We ran PBEsol on TaVB4 (space group #191) (superlattice, 1/1 stacking) and found that its ρ0λ along c is 7.942 10⁻¹⁶ Ω m².
When Ti3NiPd2Ge3 (space group #38) is calculated with PET-OMat-S (machine-learned potential), the B0 is 149 GPa.
We ran rev-vdW-DF2 on PdTe2 (space group P-3m1) (-2% uniaxial strain along [11-20]) (remark: without LO-TO splitting) and found that its maximum zone-center phonon frequency (no LO-TO splitting) is 181 cm^-1.
When YRh2Sn (space group #139) is calculated with r2SCAN, the cell parameter a is 4.498 Å, the c is 7.118 Å, the density is 9.534 g/cm3 and the average nearest-neighbor distance is 2.868 Å.
We ran HSE06 on Ag2Ga2S3Te (space group #5) ((001) plane strained biaxially by +3%) and found that its longest Te bond length in the first coordination shell is 2.787 Å and its εzz (z normal to the (001) plane) is -3.078 %.
When VNb2C2 (space group #166) is calculated with PBEsol, the bulk resistivity × MFP, basal plane is 13.15 10⁻¹⁶ Ω m², the ρ0λ along c is 11.15 10⁻¹⁶ Ω m², the Hill-averaged Poisson ratio is 0.265, the longitudinal acoustic velocity (polycrystalline average) is 7.710 km/s, the aggregate shear-wave velocity VS is 4.363 km/s and the θD from the mean sound velocity is 635.2 K.
We ran rev-vdW-DF2 on InB2P3 (space group #156) and found that its calculated energy gap is 0.00 eV.
We ran HSE06 on Sr2Mg2PdPtSi4 (space group C222) (+2.25% biaxial strain in the (100) plane) and found that its cell volume per atom is 20.1 A^3/atom.
When ordered W0.5Mo0.5Al (space group #65) is calculated with LDA, the calculated energy gap is 0.00 eV.
When FeB-type HfSi (space group #62) is calculated with optPBE-vdW, the N(E) within ~0.2 eV of EF is 0.226 states/eV per atom.
When CaAg3Ga2 (space group #65) is calculated with PBEsol, the cell volume per atom is 19.0 A^3/atom.
When MgLiCuZn (space group F-43m) is calculated with r2SCAN, the ΔHf is -0.04 eV atom⁻¹.
When Ga4PAs2Sb (space group #38) is calculated with LDA (remark: without LO-TO splitting), the maximum zone-center phonon frequency (no LO-TO splitting) is 341 cm^-1.
When SnPb3STeSe2 (space group #25) (-1% strain applied along the [100] axis) is calculated with PBEsol, the energy difference ΔE with respect to the unstrained lattice is 0.509 meV/atom and the uniaxial stress (tension positive) is -0.556 GPa.
When La2Al3Ge (space group #25) is calculated with OFR2, the cell volume per atom is 24.0 A^3/atom.
When CaMg5Se6 (space group #12) is calculated with LDA (remark: doubtful: it includes the strain energy of another functional's geometry), the ΔHf is -1.40 eV atom⁻¹.
When La7Al (space group #225) (fixed La7In cell) is calculated with PBEsol, the calculated energy gap is 0.00 eV.
When Mn2SnS4 (space group Cmmm) (+2.25% shear strain between [010] and [100]) is calculated with HSE06, the average nearest-neighbor distance is 2.564 Å, the shortest center-to-vertex distance in the Sn coordination polyhedron is 2.537 Å and the longest Sn bond length in the first coordination shell is 2.556 Å.
We ran r2SCAN on Sr2Ge4Sb3As (space group #8) and found that its Hill-averaged shear modulus GH is 28.97 GPa, its E_Hill is 70.72 GPa, its Hill-averaged Poisson ratio is 0.221, its longitudinal acoustic velocity (polycrystalline average) is 3.845 km/s and its aggregate shear-wave velocity VS is 2.303 km/s.
We ran MACE-MPA-0 (machine-learned potential) on GdCuO2 (space group #194) ((0001) plane strained biaxially by -3%) and found that its lowest zone-centre optic mode frequency (negative when imaginary) is 32.20 cm^-1.
When Rb2AuH (space group #166) is calculated with PBEsol, the low-frequency dielectric constant is 8.2.
We ran LDA on SrS2 (space group C2/c) (on the lattice of CaS2) and found that its calculated energy gap is 1.15 eV. In the lab, SrS2 (C2/c) shows a band gap of 2.47 eV (nanostructure, diffuse reflectance).
When VAuGa2 (space group #123) is calculated with r2SCAN-L, the ΔHf is -0.07 eV atom⁻¹.
When Al2CS (space group I-42d) is calculated with rMS-RPBEl (remark: doubtful), the hole effective mass mh* harmonically averaged over directions is 0.510 m₀.